DFT results

At the SCC-DFTB+LJ (tight binding) level, C$_{16}$H$_{8}$N$_{2}$ [P-1] (at 3 GPa) (remark: doubtful) shows a reciprocal of the direction-averaged inverse hole effective mass of 6.944 mₑ.
According to LDA, C$_{28}$H$_{14}$O$_{6}$ [P2$_{1}$/c] has a reciprocal of the direction-averaged inverse hole effective mass of 2.737 mₑ.
According to MS1, Al1 Ga1 In1 Sc1 Se6 [R3] has a reciprocal of the direction-averaged inverse hole effective mass of 0.487 mₑ.
According to GGA-PBEsol, sodium mercury aluminum sulfide (NaHg$_{2}$AlS$_{4}$) [I-42m] has a reciprocal of the direction-averaged inverse hole effective mass of 0.616 mₑ.
According to r²SCAN, AgInSnTe4 [I-4] has a reciprocal of the direction-averaged inverse hole effective mass of 0.219 mₑ.
At the r²SCAN level, bismuth aluminum chloride (BiAlCl$_{6}$) [R-3] (remark: doubtful) shows a reciprocal of the direction-averaged inverse hole effective mass of 1.414 mₑ.
At the HLE16 level, magnesium indium cadmium chloride (MgIn$_{2}$CdCl$_{6}$) [R3] shows a reciprocal of the direction-averaged inverse hole effective mass of 2.657 mₑ.
At the LDA level, cesium potassium thallium chloride (CsK$_{2}$TlCl$_{4}$) [P2/m] (+1.5% biaxial strain in the (010) plane) shows a reciprocal of the direction-averaged inverse hole effective mass of 1.410 mₑ, an energy relative to the unstrained structure of 1.210 meV atom⁻¹ and an average in-plane stress (σ$_{xx}$ + σ$_{yy}$)/2 (tensile > 0) of 0.542 GPa.
At the GGA-PBEsol level, Ag1 Ge2 H6 K1 [Pm] shows a reciprocal of the direction-averaged inverse hole effective mass of 0.598 mₑ, a Voigt–Reuss–Hill shear modulus of 3.97 GPa, a VRH Young's modulus of 10.38 GPa, a Poisson's ratio (Voigt–Reuss–Hill average) of 0.309 and a v$_{L}$ (polycrystal) of 2.223 km/s.
At the GGA-PBEsol level, P4N6O [Pnnm] (remark: doubtful) shows a reciprocal of the direction-averaged inverse hole effective mass of 1.538 mₑ.
At the HSE level, K2SiBr6 [I4/m] (remark: doubtful) shows a reciprocal of the direction-averaged inverse hole effective mass of 1.376 mₑ.
At the rVV10 level, C$_{56}$H$_{62}$Ge$_{2}$ [P-1] (remark: doubtful) shows a reciprocal of the direction-averaged inverse hole effective mass of 0.892 mₑ.
At the vdW-DF2 level, monoclinic ZrO2 [P21/c] (remark: doubtful) shows a reciprocal of the direction-averaged inverse hole effective mass of 2.563 mₑ.
According to r²SCAN, Pb4Te2SSe [Cm] (remark: doubtful: it relaxed to a cell whose proportions differ from the given one's by over 8%) has a reciprocal of the direction-averaged inverse hole effective mass of 0.290 mₑ.
At the GGA-PBEsol level, Cd3 S1 Se5 Sn3 [P3m1] shows a reciprocal of the direction-averaged inverse hole effective mass of 0.851 mₑ.
At the r²SCAN level, Cd2 S1 Se3 Te6 Zn8 [Pm] shows a reciprocal of the direction-averaged inverse hole effective mass of 0.303 mₑ.
In experiments on unstrained CuAlO2 (delafossite 3R, R-3m), the hole mass is 0.9 m_e (single crystal, in the basal plane, 300 K, ARPES). At the LAK level, 3R-copper aluminum oxide (+2% uniaxial strain along [0001]) (remark: doubtful) shows a reciprocal of the direction-averaged inverse hole effective mass of 2.153 mₑ.
According to GGA-PBEsol, Cd2 S1 Se2 Zn1 [Cmc2$_{1}$] has a reciprocal of the direction-averaged inverse hole effective mass of 0.234 mₑ.
According to optB88-vdW, Zn4SeTe2S [Cm] (+1.6% uniaxial strain along [001], other dimensions held) has a reciprocal of the direction-averaged inverse hole effective mass of 0.255 mₑ, an energy relative to the unstrained structure of 1.812 meV atom⁻¹ and a tension-positive uniaxial stress of 1.452 GPa.
According to r²SCAN-L, Mg2RuH6 [Fm-3m] (at 6 GPa) (remark: doubtful) has a reciprocal of the direction-averaged inverse hole effective mass of 7.747 mₑ.
According to r²SCAN, a two-dimensional (2D) nanosheet of Se3 Sn4 Te1 has a reciprocal of the direction-averaged inverse hole effective mass of 0.222 mₑ.
At the rVV10 level, xenon (Xe) [Im-3m] (remark: doubtful) shows a reciprocal of the direction-averaged inverse hole effective mass of 1.169 mₑ.
According to LDA, Bi1 F5 N2 [Immm] (remark: doubtful) has a reciprocal of the direction-averaged inverse hole effective mass of 7.945 mₑ.
According to r²SCAN, Zn3Se2S [Pm] has a reciprocal of the direction-averaged inverse hole effective mass of 0.369 mₑ.
According to HSE03, C$_{5}$H$_{5}$NO$_{3}$S [P2$_{1}$/c] (at 3 GPa) (remark: doubtful) has a reciprocal of the direction-averaged inverse hole effective mass of 4.909 mₑ.
At the r²SCAN+rVV10 level, C5 Ru1 Se5 [C2/c] (at 2 GPa) shows a reciprocal of the direction-averaged inverse hole effective mass of 0.936 mₑ.
At the HSE level, calcium uranium cadmium oxide (Ca$_{2}$UCdO$_{6}$) [Fm-3m] (remark: doubtful) shows a reciprocal of the direction-averaged inverse hole effective mass of 1.030 mₑ.
At the r²SCAN level, wurtzite-derived zinc titanium nitride shows a reciprocal of the direction-averaged inverse hole effective mass of 1.427 mₑ.
At the rVV10 level, CH3F2NOS [P-1] (remark: doubtful) shows a reciprocal of the direction-averaged inverse hole effective mass of 5.762 mₑ.
At the r²SCAN level, R-niobium pentoxide [C2/m] shows a reciprocal of the direction-averaged inverse hole effective mass of 1.917 mₑ.
At the HSE level, Br1 Cl2 Li2 Rb1 [Immm] (+0.8% uniaxial strain along [010]) (remark: doubtful) shows a reciprocal of the direction-averaged inverse hole effective mass of 1.501 mₑ.
At the r²SCAN+D3(BJ) level, bismuth diselenide (BiSe$_{2}$) [P-1] (at 4 GPa) shows a reciprocal of the direction-averaged inverse hole effective mass of 0.235 mₑ.